DFT results

PET-MAD, harmonic (on a structure that the potential relaxed and DFT didn't) run on CaNb2N2 (R-3m) finished: MLIP-predicted lowest ω_opt(Γ) (< 0 if imaginary) = 78 cm-1, ML-potential frequency of the top Gamma-point phonon excluding the LO shift = 609 cm-1, lowest cell-doubling zone-boundary phonon frequency (MLIP, imaginary modes shown as negative) = 48 cm-1, imaginary soft-mode frequency from an ML potential (most negative value, 0 if none) = 0 cm-1, highest phonon wavenumber calculated with a machine-learning force field = 625 cm-1, mean phonon frequency ⟨ω⟩ (MLIP) = 314 cm-1
a learned potential, harmonic, on a structure that the potential relaxed and DFT didn't run on LaAgOSe (P4/nmm), element: Ag finished: MLIP-predicted lowest ω_opt(Γ) (< 0 if imaginary) = 49 cm-1, ML-potential frequency of the top Gamma-point phonon excluding the LO shift = 451 cm-1, lowest cell-doubling zone-boundary phonon frequency (MLIP, imaginary modes shown as negative) = 35 cm-1, imaginary soft-mode frequency from an ML potential (most negative value, 0 if none) = 0 cm-1, highest phonon wavenumber calculated with a machine-learning force field = 540 cm-1, mean phonon frequency ⟨ω⟩ (MLIP) = 185 cm-1
PET-MAD, harmonic, on a structure that the potential relaxed and DFT didn't run on CdSnP2 chalcopyrite finished: MLIP-predicted lowest ω_opt(Γ) (< 0 if imaginary) = 59 cm-1, ML-potential frequency of the top Gamma-point phonon excluding the LO shift = 333 cm-1, lowest cell-doubling zone-boundary phonon frequency (MLIP, imaginary modes shown as negative) = 47 cm-1, imaginary soft-mode frequency from an ML potential (most negative value, 0 if none) = 0 cm-1, highest phonon wavenumber calculated with a machine-learning force field = 341 cm-1, mean phonon frequency ⟨ω⟩ (MLIP) = 193 cm-1
PET-MAD, harmonic (on a structure that the potential relaxed and DFT didn't) run on Cs2Ba8Te9 (R-3m) finished: MLIP-predicted lowest ω_opt(Γ) (< 0 if imaginary) = 15 cm-1, ML-potential frequency of the top Gamma-point phonon excluding the LO shift = 131 cm-1, lowest cell-doubling zone-boundary phonon frequency (MLIP, imaginary modes shown as negative) = 7 cm-1, imaginary soft-mode frequency from an ML potential (most negative value, 0 if none) = 0 cm-1, highest phonon wavenumber calculated with a machine-learning force field = 131 cm-1, mean phonon frequency ⟨ω⟩ (MLIP) = 76 cm-1
PET-MAD, harmonic (on a structure that the potential relaxed and DFT didn't) run on Y2C6Te3 (P-3m1), element: C finished: MLIP-predicted lowest ω_opt(Γ) (< 0 if imaginary) = 6 cm-1, ML-potential frequency of the top Gamma-point phonon excluding the LO shift = 1496 cm-1, lowest cell-doubling zone-boundary phonon frequency (MLIP, imaginary modes shown as negative) = -2 cm-1, highest phonon wavenumber calculated with a machine-learning force field = 1500 cm-1
PET-MAD, harmonic (on a structure that the potential relaxed and DFT didn't) run on Pd3S4Cl2 (C2/m) finished: MLIP-predicted lowest ω_opt(Γ) (< 0 if imaginary) = 23 cm-1, ML-potential frequency of the top Gamma-point phonon excluding the LO shift = 446 cm-1, lowest cell-doubling zone-boundary phonon frequency (MLIP, imaginary modes shown as negative) = 9 cm-1, imaginary soft-mode frequency from an ML potential (most negative value, 0 if none) = 0 cm-1, highest phonon wavenumber calculated with a machine-learning force field = 451 cm-1, mean phonon frequency ⟨ω⟩ (MLIP) = 214 cm-1
PET-OMat, harmonic (on a structure that the potential relaxed and DFT didn't) run on Be2MnF6 (C2/c) finished: MLIP-predicted lowest ω_opt(Γ) (< 0 if imaginary) = 75 cm-1, ML-potential frequency of the top Gamma-point phonon excluding the LO shift = 855 cm-1, lowest cell-doubling zone-boundary phonon frequency (MLIP, imaginary modes shown as negative) = 48 cm-1, imaginary soft-mode frequency from an ML potential (most negative value, 0 if none) = 0 cm-1, highest phonon wavenumber calculated with a machine-learning force field = 932 cm-1, mean phonon frequency ⟨ω⟩ (MLIP) = 374 cm-1
PET-MAD, harmonic (on a structure that the potential relaxed and DFT didn't) run on Ba2SnCl6 (P31m) finished: MLIP-predicted lowest ω_opt(Γ) (< 0 if imaginary) = 53 cm-1, ML-potential frequency of the top Gamma-point phonon excluding the LO shift = 244 cm-1, lowest cell-doubling zone-boundary phonon frequency (MLIP, imaginary modes shown as negative) = 19 cm-1, imaginary soft-mode frequency from an ML potential (most negative value, 0 if none) = 0 cm-1, highest phonon wavenumber calculated with a machine-learning force field = 257 cm-1, mean phonon frequency ⟨ω⟩ (MLIP) = 120 cm-1
a learned potential, harmonic, on a structure that the potential relaxed and DFT didn't run on Mg3B5H21 (Cc) finished: MLIP-predicted lowest ω_opt(Γ) (< 0 if imaginary) = 41 cm-1, ML-potential frequency of the top Gamma-point phonon excluding the LO shift = 2530 cm-1, lowest cell-doubling zone-boundary phonon frequency (MLIP, imaginary modes shown as negative) = 26 cm-1, highest phonon wavenumber calculated with a machine-learning force field = 2534 cm-1, mean phonon frequency ⟨ω⟩ (MLIP) = 1090 cm-1, upper-to-lower edge frequency ratio of the lowest phonon band gap (machine-learning potential, 1 if no gap) = 1.08
PET-OMat, harmonic (on a structure that the potential relaxed and DFT didn't) run on NiF3 (P312) finished: MLIP-predicted lowest ω_opt(Γ) (< 0 if imaginary) = 150 cm-1, ML-potential frequency of the top Gamma-point phonon excluding the LO shift = 575 cm-1, lowest cell-doubling zone-boundary phonon frequency (MLIP, imaginary modes shown as negative) = 76 cm-1, imaginary soft-mode frequency from an ML potential (most negative value, 0 if none) = 0 cm-1, highest phonon wavenumber calculated with a machine-learning force field = 612 cm-1, mean phonon frequency ⟨ω⟩ (MLIP) = 314 cm-1
PET-OMat, harmonic, on a structure that the potential relaxed and DFT didn't run on CsFeSbBr6 (P-1) finished: MLIP-predicted lowest ω_opt(Γ) (< 0 if imaginary) = -136 cm-1, ML-potential frequency of the top Gamma-point phonon excluding the LO shift = 229 cm-1, lowest cell-doubling zone-boundary phonon frequency (MLIP, imaginary modes shown as negative) = -136 cm-1, imaginary soft-mode frequency from an ML potential (most negative value, 0 if none) = -136 cm-1, highest phonon wavenumber calculated with a machine-learning force field = 232 cm-1
PET-MAD, harmonic (on a structure that the potential relaxed and DFT didn't) run on As2O3 (Pnma) finished: MLIP-predicted lowest ω_opt(Γ) (< 0 if imaginary) = -139 cm-1, ML-potential frequency of the top Gamma-point phonon excluding the LO shift = 754 cm-1, lowest cell-doubling zone-boundary phonon frequency (MLIP, imaginary modes shown as negative) = -187 cm-1, imaginary soft-mode frequency from an ML potential (most negative value, 0 if none) = -187 cm-1, highest phonon wavenumber calculated with a machine-learning force field = 775 cm-1; vs expt.: As2O3 (P21/c): highest zone-centre phonon 814 cm⁻¹ (Raman)
PET-MAD, harmonic (on a structure that the potential relaxed and DFT didn't) run on SrAgAs (P63/mmc), element: Sr finished: MLIP-predicted lowest ω_opt(Γ) (< 0 if imaginary) = 60 cm-1, ML-potential frequency of the top Gamma-point phonon excluding the LO shift = 171 cm-1, lowest cell-doubling zone-boundary phonon frequency (MLIP, imaginary modes shown as negative) = 41 cm-1, imaginary soft-mode frequency from an ML potential (most negative value, 0 if none) = 0 cm-1, highest phonon wavenumber calculated with a machine-learning force field = 203 cm-1, mean phonon frequency ⟨ω⟩ (MLIP) = 111 cm-1
PET-MAD, harmonic (on a structure that the potential relaxed and DFT didn't) run on Mg3Be4Ti2N6 (I4/mmm) finished: MLIP-predicted lowest ω_opt(Γ) (< 0 if imaginary) = -156 cm-1, ML-potential frequency of the top Gamma-point phonon excluding the LO shift = 973 cm-1, lowest cell-doubling zone-boundary phonon frequency (MLIP, imaginary modes shown as negative) = -158 cm-1, imaginary soft-mode frequency from an ML potential (most negative value, 0 if none) = -158 cm-1, highest phonon wavenumber calculated with a machine-learning force field = 1046 cm-1
PET-MAD, harmonic (on a structure that the potential relaxed and DFT didn't) run on HfTaSe (P4/nmm) finished: MLIP-predicted lowest ω_opt(Γ) (< 0 if imaginary) = 48 cm-1, ML-potential frequency of the top Gamma-point phonon excluding the LO shift = 185 cm-1, lowest cell-doubling zone-boundary phonon frequency (MLIP, imaginary modes shown as negative) = 12 cm-1, imaginary soft-mode frequency from an ML potential (most negative value, 0 if none) = 0 cm-1, highest phonon wavenumber calculated with a machine-learning force field = 189 cm-1, mean phonon frequency ⟨ω⟩ (MLIP) = 122 cm-1
PET-OMat, harmonic, on a structure that the potential relaxed and DFT didn't run on Fe7O10 (P-1) finished: MLIP-predicted lowest ω_opt(Γ) (< 0 if imaginary) = 128 cm-1, ML-potential frequency of the top Gamma-point phonon excluding the LO shift = 623 cm-1, lowest cell-doubling zone-boundary phonon frequency (MLIP, imaginary modes shown as negative) = 71 cm-1, imaginary soft-mode frequency from an ML potential (most negative value, 0 if none) = 0 cm-1, highest phonon wavenumber calculated with a machine-learning force field = 647 cm-1, mean phonon frequency ⟨ω⟩ (MLIP) = 338 cm-1
a learned potential, harmonic, on a structure that the potential relaxed and DFT didn't run on RbPt2Te3 (R-3m), element: Rb finished: MLIP-predicted lowest ω_opt(Γ) (< 0 if imaginary) = 44 cm-1, ML-potential frequency of the top Gamma-point phonon excluding the LO shift = 196 cm-1, lowest cell-doubling zone-boundary phonon frequency (MLIP, imaginary modes shown as negative) = 19 cm-1, imaginary soft-mode frequency from an ML potential (most negative value, 0 if none) = 0 cm-1, highest phonon wavenumber calculated with a machine-learning force field = 196 cm-1, mean phonon frequency ⟨ω⟩ (MLIP) = 118 cm-1
a learned potential, harmonic, on a structure that the potential relaxed and DFT didn't run on Nd2ZnGa (Fm-3m) finished: MLIP-predicted lowest ω_opt(Γ) (< 0 if imaginary) = 118 cm-1, ML-potential frequency of the top Gamma-point phonon excluding the LO shift = 135 cm-1, lowest cell-doubling zone-boundary phonon frequency (MLIP, imaginary modes shown as negative) = 35 cm-1, imaginary soft-mode frequency from an ML potential (most negative value, 0 if none) = 0 cm-1, highest phonon wavenumber calculated with a machine-learning force field = 169 cm-1, mean phonon frequency ⟨ω⟩ (MLIP) = 103 cm-1
a learned potential, harmonic, on a structure that the potential relaxed and DFT didn't run on Li4AgI5 (I-4) finished: MLIP-predicted lowest ω_opt(Γ) (< 0 if imaginary) = 37 cm-1, ML-potential frequency of the top Gamma-point phonon excluding the LO shift = 326 cm-1, lowest cell-doubling zone-boundary phonon frequency (MLIP, imaginary modes shown as negative) = 21 cm-1, imaginary soft-mode frequency from an ML potential (most negative value, 0 if none) = 0 cm-1, highest phonon wavenumber calculated with a machine-learning force field = 340 cm-1, mean phonon frequency ⟨ω⟩ (MLIP) = 154 cm-1
a learned potential, harmonic, on a structure that the potential relaxed and DFT didn't run on Na3CuC4 (R3m) finished: MLIP-predicted lowest ω_opt(Γ) (< 0 if imaginary) = 65 cm-1, ML-potential frequency of the top Gamma-point phonon excluding the LO shift = 1944 cm-1, lowest cell-doubling zone-boundary phonon frequency (MLIP, imaginary modes shown as negative) = 27 cm-1, imaginary soft-mode frequency from an ML potential (most negative value, 0 if none) = 0 cm-1, highest phonon wavenumber calculated with a machine-learning force field = 1945 cm-1, mean phonon frequency ⟨ω⟩ (MLIP) = 360 cm-1
PET-MAD, harmonic (on a structure that the potential relaxed and DFT didn't) run on LaN (Fm-3m) finished: MLIP-predicted lowest ω_opt(Γ) (< 0 if imaginary) = 149 cm-1, ML-potential frequency of the top Gamma-point phonon excluding the LO shift = 149 cm-1, lowest cell-doubling zone-boundary phonon frequency (MLIP, imaginary modes shown as negative) = 83 cm-1, imaginary soft-mode frequency from an ML potential (most negative value, 0 if none) = 0 cm-1, highest phonon wavenumber calculated with a machine-learning force field = 467 cm-1, mean phonon frequency ⟨ω⟩ (MLIP) = 205 cm-1
PET-MAD, harmonic (on a structure that the potential relaxed and DFT didn't) run on AgI (Pnma) finished: MLIP-predicted lowest ω_opt(Γ) (< 0 if imaginary) = 14 cm-1, ML-potential frequency of the top Gamma-point phonon excluding the LO shift = 123 cm-1, lowest cell-doubling zone-boundary phonon frequency (MLIP, imaginary modes shown as negative) = 10 cm-1, imaginary soft-mode frequency from an ML potential (most negative value, 0 if none) = 0 cm-1, highest phonon wavenumber calculated with a machine-learning force field = 131 cm-1, mean phonon frequency ⟨ω⟩ (MLIP) = 69 cm-1; vs expt.: AgI (P63mc): highest zone-centre phonon 112 cm⁻¹ (nanostructure, Raman scattering)
a learned potential, harmonic, on a structure that the potential relaxed and DFT didn't run on NaBr2 (R-3m) finished: MLIP-predicted lowest ω_opt(Γ) (< 0 if imaginary) = 35 cm-1, ML-potential frequency of the top Gamma-point phonon excluding the LO shift = 217 cm-1, lowest cell-doubling zone-boundary phonon frequency (MLIP, imaginary modes shown as negative) = -9 cm-1, highest phonon wavenumber calculated with a machine-learning force field = 260 cm-1
a learned potential, harmonic, on a structure that the potential relaxed and DFT didn't run on RbTi3O5N (C2/m) finished: MLIP-predicted lowest ω_opt(Γ) (< 0 if imaginary) = 45 cm-1, ML-potential frequency of the top Gamma-point phonon excluding the LO shift = 755 cm-1, lowest cell-doubling zone-boundary phonon frequency (MLIP, imaginary modes shown as negative) = 11 cm-1, imaginary soft-mode frequency from an ML potential (most negative value, 0 if none) = 0 cm-1, highest phonon wavenumber calculated with a machine-learning force field = 887 cm-1, mean phonon frequency ⟨ω⟩ (MLIP) = 377 cm-1
PET-OMat, harmonic (on a structure that the potential relaxed and DFT didn't) run on NaBaRh (Cmcm) finished: MLIP-predicted lowest ω_opt(Γ) (< 0 if imaginary) = 48 cm-1, ML-potential frequency of the top Gamma-point phonon excluding the LO shift = 266 cm-1, lowest cell-doubling zone-boundary phonon frequency (MLIP, imaginary modes shown as negative) = 13 cm-1, imaginary soft-mode frequency from an ML potential (most negative value, 0 if none) = 0 cm-1, highest phonon wavenumber calculated with a machine-learning force field = 266 cm-1, mean phonon frequency ⟨ω⟩ (MLIP) = 93 cm-1
a learned potential, harmonic, on a structure that the potential relaxed and DFT didn't run on Mg2B3H13 (C2) finished: MLIP-predicted lowest ω_opt(Γ) (< 0 if imaginary) = 44 cm-1, ML-potential frequency of the top Gamma-point phonon excluding the LO shift = 2478 cm-1, lowest cell-doubling zone-boundary phonon frequency (MLIP, imaginary modes shown as negative) = 16 cm-1, imaginary soft-mode frequency from an ML potential (most negative value, 0 if none) = 0 cm-1, highest phonon wavenumber calculated with a machine-learning force field = 2480 cm-1, mean phonon frequency ⟨ω⟩ (MLIP) = 1076 cm-1
a learned potential, harmonic, on a structure that the potential relaxed and DFT didn't run on L12 TaCo3 (Pm-3m) finished: MLIP-predicted lowest ω_opt(Γ) (< 0 if imaginary) = 172 cm-1, ML-potential frequency of the top Gamma-point phonon excluding the LO shift = 271 cm-1, lowest cell-doubling zone-boundary phonon frequency (MLIP, imaginary modes shown as negative) = 87 cm-1, imaginary soft-mode frequency from an ML potential (most negative value, 0 if none) = 0 cm-1, highest phonon wavenumber calculated with a machine-learning force field = 290 cm-1, mean phonon frequency ⟨ω⟩ (MLIP) = 203 cm-1
PET-MAD, harmonic (on a structure that the potential relaxed and DFT didn't) run on trigonal K2SiH6 finished: MLIP-predicted lowest ω_opt(Γ) (< 0 if imaginary) = 124 cm-1, ML-potential frequency of the top Gamma-point phonon excluding the LO shift = 1845 cm-1, lowest cell-doubling zone-boundary phonon frequency (MLIP, imaginary modes shown as negative) = 94 cm-1, imaginary soft-mode frequency from an ML potential (most negative value, 0 if none) = 0 cm-1, highest phonon wavenumber calculated with a machine-learning force field = 1845 cm-1, mean phonon frequency ⟨ω⟩ (MLIP) = 802 cm-1; vs expt.: K2SiH6 (Fm-3m): highest zone-centre phonon 1739 cm⁻¹ (powder, Raman)
a learned potential, harmonic, on a structure that the potential relaxed and DFT didn't run on RbAgSe (P63/mmc), element: Rb finished: MLIP-predicted lowest ω_opt(Γ) (< 0 if imaginary) = 48 cm-1, ML-potential frequency of the top Gamma-point phonon excluding the LO shift = 159 cm-1, lowest cell-doubling zone-boundary phonon frequency (MLIP, imaginary modes shown as negative) = 30 cm-1, imaginary soft-mode frequency from an ML potential (most negative value, 0 if none) = 0 cm-1, highest phonon wavenumber calculated with a machine-learning force field = 197 cm-1, mean phonon frequency ⟨ω⟩ (MLIP) = 98 cm-1
a learned potential, harmonic, on a structure that the potential relaxed and DFT didn't run on RbAu3S2 (P-3m1), element: Rb finished: MLIP-predicted lowest ω_opt(Γ) (< 0 if imaginary) = 48 cm-1, ML-potential frequency of the top Gamma-point phonon excluding the LO shift = 352 cm-1, lowest cell-doubling zone-boundary phonon frequency (MLIP, imaginary modes shown as negative) = 25 cm-1, imaginary soft-mode frequency from an ML potential (most negative value, 0 if none) = 0 cm-1, highest phonon wavenumber calculated with a machine-learning force field = 359 cm-1, mean phonon frequency ⟨ω⟩ (MLIP) = 141 cm-1
a learned potential, harmonic, on a structure that the potential relaxed and DFT didn't run on Gd8O5N4H2 (R3m) finished: MLIP-predicted lowest ω_opt(Γ) (< 0 if imaginary) = 41 cm-1, ML-potential frequency of the top Gamma-point phonon excluding the LO shift = 1167 cm-1, lowest cell-doubling zone-boundary phonon frequency (MLIP, imaginary modes shown as negative) = 21 cm-1, imaginary soft-mode frequency from an ML potential (most negative value, 0 if none) = 0 cm-1, highest phonon wavenumber calculated with a machine-learning force field = 1208 cm-1, mean phonon frequency ⟨ω⟩ (MLIP) = 360 cm-1
PET-MAD, harmonic (on a structure that the potential relaxed and DFT didn't) run on (H3O)Cl3 (Cm) finished: MLIP-predicted lowest ω_opt(Γ) (< 0 if imaginary) = 76 cm-1, ML-potential frequency of the top Gamma-point phonon excluding the LO shift = 3186 cm-1, lowest cell-doubling zone-boundary phonon frequency (MLIP, imaginary modes shown as negative) = 28 cm-1, imaginary soft-mode frequency from an ML potential (most negative value, 0 if none) = 0 cm-1, highest phonon wavenumber calculated with a machine-learning force field = 3209 cm-1, mean phonon frequency ⟨ω⟩ (MLIP) = 784 cm-1